crystal	space group	case	method	volume per atom [Å³ per atom]	experiment
Sr3ReH7	P63/mmc	-	DFT (PBE)	16	-
La3Ir8Ag	R3m	-	DFT (PBEsol)	18	-
Zr2RuNiSi2	R-3m	-	DFT (PBEsol)	17	-
PtPd3Ge2Si2	Pm	-	PET-OMAD-S (machine-learned potential)	15	-
AgCuO4	Imma	+2% strain applied along the [010] axis	MACE-MPA-0 (machine-learned potential)	14	-
ordered Ge0.5Si0.5C	R3m	-	PET-OMAD-S (machine-learned potential)	11	-
In3AlGa2N6	P31m	-	PET-OMAD-S (machine-learned potential)	13	-
PdPt2	P-3m1	-	r2SCAN meta-GGA	15	-
Y2ScInN4	P2/m	-	DFT (PBEsol)	13	-
IrCoSi2	P21	+2.4% strain applied along the [001] axis	DFT (PBE)	12	-
ordered WSe0.25S1.75	R3m	(0001) plane strained biaxially by -1%	SevenNet-l3i5+D3(BJ) (machine-learned potential)	17	-
spinel nickel cobaltite	Fd-3m	-	r2SCAN meta-GGA	9	-
YGa3O6	R3	-	r2SCAN+D3(BJ)	11	-
Si2GeO6	C2	-	r2SCAN meta-GGA	13	-
LaScAl2O6	R3	-	DFT (PBEsol)	10	-
vanadium dioxide	Pnma	-	PET-OMat-S (machine-learned potential)	16	VO2 (P21/c): volume = 9.79 Å³/atom (diffraction)